Task: estimate the r²SCAN+U result for Cs2CoF6 in Fm-3m.
Answer: ρ 4.13 g/cm³ and energy relative to competing phases -69 meV/atom

Q: What does r2SCAN meta-GGA give for the (10-13) surface of Ti2BN in P63/mmc?
A: The electron work function is 3.66 eV.

Q: What does PBEsol ΔSCF, scaled to measurement give for La2B4O9 in P-1?
A: The estimated energy of the first Ce³⁺ 4f–5d absorption band is 4.08 eV.

Q: What does r2SCAN meta-GGA give for Li2Ca6YMg2Co4MnSi8O32 in P1 (remark: the magnetic order is undecided)?
A: The largest site-resolved magnetic moment is 3.44 μ_B, the saturation magnetic polarisation J_s is 0.00 T and the FM stabilisation energy against the most favourable competing order is -3.1 meV per magnetic atom.

Q: What does r2SCAN meta-GGA give for Hf2ZnGeSb2 in P-4m2?
A: The K_0 is 98 GPa.

Q: What does r²SCAN+D4 give for Al2SiS2 in P-3m1?
A: The formation energy from the elements is -0.80 eV/atom.

Task: estimate the r²SCAN+rVV10 result for La5Cu3GaSi4BrF in R-3m.
Answer: ρ 5.79 g/cm³, energy relative to competing phases 29 meV/atom, cohesive energy 5.07 eV/atom and DOS at the Fermi level 0.49 per eV per atom

Q: What does r²SCAN+rVV10 give for SrCa3Se4 in Pm-3m?
A: The mean atomic volume is 27.1 Å3/atom.

Task: estimate the HSEsol result for defect chalcopyrite CdAl2S4 in I-4.
Answer: calculated bandgap 3.96 eV
Experiment gives it a band gap of 4.2 eV (tetragonal, approximate).

Task: estimate the r2SCAN meta-GGA result for Pd9Zn3B in P-3m1.
Answer: calculated bandgap 0.00 eV

Q: What does HSE06 hybrid DFT give for TlIn2F7 in Imm2?
A: The calculated smallest direct gap is 5.09 eV and the bandgap calculated with spin–orbit coupling (SOC) is 5.02 eV.

Task: estimate the r2SCAN meta-GGA result for Y5Co3 in Cmcm.
Answer: magnetic moment per atom 0.00 μB/atom

Task: estimate the r2SCAN meta-GGA result for Sc2Mn3Ge in Ama2.
Answer: modulus of rigidity 66 GPa and E 151 GPa

Task: estimate the r2SCAN meta-GGA result for the (211) face of HfRe in Pm-3m.
Answer: electron work function 3.97 eV

Q: What does DFT (PBEsol) give for LaIr3B in P-6m2?
A: The formation energy from the elements is -0.48 eV/atom.

Q: What does r2SCAN meta-GGA give for Ba4Al6O12(O2) in R3m?
A: The formation energy from the elements is -3.15 eV/atom.